Calculated properties

crystal & symmetry & case & expt. & functional & remark & result \\
\hline
Ba2SrCaTa2O9 & P-3m1, no. 164 & - & - & MACE-MPA-0+D3(BJ) (machine-learned potential) & - & formation energy per atom -3.3 eV per atom \\
Ta3Pd2 & I4/mmm & -1% biaxial strain in the (001) plane & - & EAM (force field) & - & energy difference ΔE with respect to the unstrained lattice 1.241 meV atom⁻¹; half-trace of the in-plane stress tensor (compression negative) -1.131 GPa \\
CsBrF2 & R-3m & +1.5% biaxial strain in the (0001) plane, other dimensions held & - & r2SCAN+D3(BJ) & - & energy difference ΔE with respect to the unstrained lattice 0.597 meV atom⁻¹; half-trace of the in-plane stress tensor (compression negative) 0.600 GPa \\
Zr4PdAu & I422 & on the lattice of Zr4PdCu & - & r²SCAN & - & nearest-neighbor distance averaged over all atoms 2.778 Å; mean distance between the gold site and the 10 closest atoms 2.806 Å \\
VCo2Al & Fm-3m, no. 225 & - & ordered moment 0.92 μB (for Co) & r²SCAN & - & density of states within about 0.2 eV of the Fermi energy 0.304 states/eV per atom; average Fermi velocity 3.292 10⁵ m/s; degree of spin polarisation around E_F 98.32 %; highest spin moment of any atom 1.116 μB \\
HfNb2N & P4/nmm & - & - & HSE & - & lowest zone-center optical phonon frequency (negative if imaginary) 75.02 1/cm \\
V2Mn & I4/mmm, no. 139 & (110)-plane biaxial strain: -1.5% & - & HISS & - & lowest zone-center optical phonon frequency (negative if imaginary) 266.0 1/cm \\
MnP-type NiSi & - & uniaxial strain ε = -2% along [100] & NiSi (Pnma): highest zone-centre phonon 398 cm⁻¹ (film, Raman scattering at room temperature) & HSE & without LO-TO splitting & highest optical phonon frequency at Γ 421 1/cm \\
PbB2HfS6 & R-3, no. 148 & - & - & r²SCAN & without LO-TO splitting & highest optical phonon frequency at Γ 820 1/cm \\
MgCaO2 & R-3m, no. 166 & (0001)-plane biaxial strain: -2.4% & - & LDA & without LO-TO splitting & highest optical phonon frequency at Γ 553 1/cm \\
NiB & P21/m, no. 11 & - & - & r2SCAN+rVV10 & - & density of states within about 0.4 eV of the Fermi energy 0.287 states/eV per atom \\
Mg2Cd3Se3Te2 & R3m, no. 160 & uniaxial strain ε = -2.4% along [0001] & - & GGA-PBEsol & - & volume 30 Å³/atom \\
InAl3P2Sb2 & Cmm2, no. 35 & - & - & HSE & - & volume 26 Å³/atom \\
LaAlSeS & Pm, no. 6 & (001)-plane biaxial strain: +1.6%, cell clamped out of plane & - & r²SCAN & - & lowest zone-center optical phonon frequency (negative if imaginary) 117.7 1/cm \\
CaAl3 & Fm-3m & - & - & PET-OMAD-S (machine-learned potential) & - & formation energy per atom 0.0 eV per atom \\
TlNbO4 & Pnc2, no. 30 & - & - & SevenNet-l3i5 (machine-learned potential) & - & shear modulus (VRH average) 35.12 GPa; E_Hill 95.61 GPa; Poisson's ratio (Hill) 0.361; speed of sound (longitudinal, polycrystalline) 4.648 km s⁻¹; S-wave velocity of the polycrystalline material 2.167 km s⁻¹; Debye temperature from elastic wave velocities 306.1 K \\
KH2I & P21/m, no. 11 & - & - & r2SCAN+D3(BJ) & - & formation energy per atom -0.9 eV per atom \\
Al3As2Sb & P31m & - & - & PET-OMat-S (machine-learned potential) & - & C44 29.13 GPa; Poisson's ratio (Hill) 0.258; hardness (Vickers, empirical estimate) 5.229 GPa; speed of sound (longitudinal, polycrystalline) 5.280 km s⁻¹; S-wave velocity of the polycrystalline material 3.017 km s⁻¹; Debye temperature from elastic wave velocities 338.4 K \\
Ca4MgTe4S & Immm & - & - & LDA & doubtful & CBM effective mass 0.34 m_0 \\
VTe2 & P-3m1, no. 164 & - & - & r2SCAN+rVV10 & - & lowest zone-center optical phonon frequency (negative if imaginary) 103.0 1/cm \\
Zn2SnSiN4 & I-4 & +2% biaxial strain in the (001) plane & - & r²SCAN & - & lowest zone-center optical phonon frequency (negative if imaginary) 162.1 1/cm; ε_∞ (isotropic average) 5.757; orientationally averaged refractive index in the long-wavelength limit 2.399 \\
PtAuAl2 & Fm-3m, no. 225 & - & - & GGA-PBEsol & - & density of states within about 0.2 eV of the Fermi energy 0.256 states/eV per atom; average Fermi velocity 11.21 10⁵ m/s; shear modulus (VRH average) 22.96 GPa; E_Hill 65.94 GPa; C11 176.3 GPa; C12 169.1 GPa \\
MgLa2InN & P4/mmm, no. 123 & - & - & r²SCAN & - & density of states within about 0.2 eV of the Fermi energy 0.268 states/eV per atom; direction-averaged Drude plasma frequency 2.078 eV; Drude plasma frequency for light polarized in the basal plane 2.008 eV; ρ × λ (directional average) 49.19 10⁻¹⁶ Ω m²; basal-plane ρλ 49.49 10⁻¹⁶ Ω m²; c-axis resistivity scaling figure of merit (ρ_0λ) 48.62 10⁻¹⁶ Ω m² \\
CsYSe2 & P-3m1 & - & - & MS0 & - & volume 33 Å³/atom \\